{"formula": "TiO2(B)", "sg": "C2/m", "case": "+4.5% shear strain between [001] and [010]", "xc": "LDA", "calculated minimum vertical band gap [eV]": 2.947, "measured": "unstrained TiO2 (anatase, I41/amd): smallest direct gap = 3.98 eV (experiment quoted from earlier work)"}